Calculated properties

orthorhombic C1 Mo1 Nb1(120) surface (#43); DFT-r2SCAN; workfunction 4.36 eV
orthorhombic Pt1 Sn1 Sr1 (#62); r2SCAN+rVV10; volumetric mass density 9.25 g/cm³; decomposition energy ΔEd (compound minus competing phases) -43 meV per atom; atomization energy per atom 4.78 eV/atom; density of states at the Fermi level 0.39 per eV per atom
β-brass (CuZn) (Pm-3m); DFT-r2SCAN; r2SCAN-calculated λ × mean-squared phonon energy 78 meV²; α²F-weighted log-average phonon energy from r2SCAN 12.6 meV
monoclinic F8 O1 P1 Sb1 (#14); HSE06+D3; computed minimum direct energy gap 7.72 eV; volumetric mass density 3.18 g/cm³; decomposition energy ΔEd (compound minus competing phases) -5 meV per atom
trigonal Cl3 La4 P2 (#164); vdW-DF-cx; atomic volume 27.4 Å³ per atom
Be3Si9B36C (R3m); DFT-r2SCAN (remark: without LO-TO splitting); maximum zone-center phonon frequency (no LO-TO splitting) 1109 1/cm
monoclinic K1 P1 Se5 Ti1 (#12); r2SCAN's bands fitted to HSE06's (with spin-orbit coupling); Eg of the adopted band structure in HSE06 with spin-orbit interaction 1.63 eV
tetragonal Al1 Cu1 Mg2 Se4 (#82), carriers: holes; a thermal average over PBEsol's bands (fitted to HSE06's, with spin-orbit coupling); conductivity effective mass of holes from the HSE06 band structure 1.378 m₀
Pr5Bi4Te (R-3m); rev-vdW-DF2 (remark: 4f moments left out); magnetization M 0.00 Bohr magnetons per atom
cubic O1 Sc3 Zn3 (#227); DFT-r2SCAN; atomic volume 15.3 Å³ per atom
Cu3NbTe2Se2 (Cmm2); DFT-HSE06; computed band gap Eg 1.64 eV
orthorhombic Al4 As2 O9(010) surface (#55); DFT-r2SCAN; ionisation energy 6.70 eV
monoclinic Ge6 Pt4 Y3 (#11); DFT-r2SCAN; width of the energy window where the principal components of Re ε differ in sign 0.00 eV; chroma 2; L* 73; a* (redness/greenness) 2; CIE 1976 colour parameter b* 0.0; plasma energy (minimum over polarisation directions) 2.54 eV
monoclinic N6 Sm1 Ti4 (#12); DFT-r2SCAN; volumetric mass density 5.61 g/cm³; decomposition energy ΔEd (compound minus competing phases) 248 meV per atom; density of states at the Fermi level 0.22 per eV per atom
trigonal Ac1 Hf2 N3 (#164); DFT-r2SCAN; volumetric mass density 12.37 g/cm³; decomposition energy ΔEd (compound minus competing phases) 27 meV per atom; atomization energy per atom 6.79 eV/atom; density of states at the Fermi level 0.21 per eV per atom
monoclinic Ge1 O5 Pb3 (#4); r2SCAN, at 300 K with vibrations; phonon-corrected volume V at 300 K from the r2SCAN meta-GGA 17.45 Å³ per atom [observed: volume = 16.69 Å³/atom (diffraction)]